DFT results

HISS gives PbH3BrClF (space group Pnma) (on the lattice of SnH3BrClF) a calculated band gap E<sub>g</sub> of 4.72 eV.

HSE12 gives wolframite-type gallium tantalate a calculated band gap E<sub>g</sub> of 5.63 eV. As measured, it has a band gap of 4.61 eV (powder, diffuse reflectance).

HSE predicts that Ba<sub>2</sub>CN<sub>2</sub>Cl<sub>2</sub> (space group No. 12) (in the Eu<sub>2</sub>CN<sub>2</sub>Cl<sub>2</sub> lattice) has a calculated band gap E<sub>g</sub> of 5.17 eV.

sX-LDA predicts that HfSnPtS<sub>6</sub> (space group No. 163) has a calculated band gap E<sub>g</sub> of 1.72 eV.

HSE06+D3 gives C<sub>24</sub>H<sub>20</sub>Si (space group No. 114) (+0.5% (110) biaxial strain) a calculated band gap E<sub>g</sub> of 5.06 eV.

GGA-PBEsol gives Cu<sub>2</sub>CdSiSe<sub>2</sub>Te<sub>2</sub> (space group No. 5) (-3% strain applied along the [001] axis) a calculated band gap E<sub>g</sub> of 0.33 eV.

HSE predicts that MgAg2TeSe4 (space group Cmmm) has a calculated band gap E<sub>g</sub> of 0.00 eV.

GW (G0W0 from r2SCAN) predicts that AuCl3 (space group P21/c) has a calculated band gap E<sub>g</sub> of 2.92 eV.

HSE predicts that WSn<sub>3</sub>S<sub>4</sub>Se<sub>4</sub> (space group No. 6) has a calculated band gap E<sub>g</sub> of 0.00 eV.

rev-vdW-DF2 gives NbPt<sub>2</sub>Se<sub>4</sub>Te<sub>2</sub> (space group No. 8) (+1% [010] uniaxial strain, lateral dimensions fixed) a calculated band gap E<sub>g</sub> of 0.00 eV.

HSE gives Ge<sub>2</sub>S<sub>3</sub> (space group No. 148) a calculated band gap E<sub>g</sub> of 0.81 eV.

N12 predicts that TaGa<sub>2</sub>O<sub>4</sub> (space group No. 74) has a calculated band gap E<sub>g</sub> of 0.00 eV.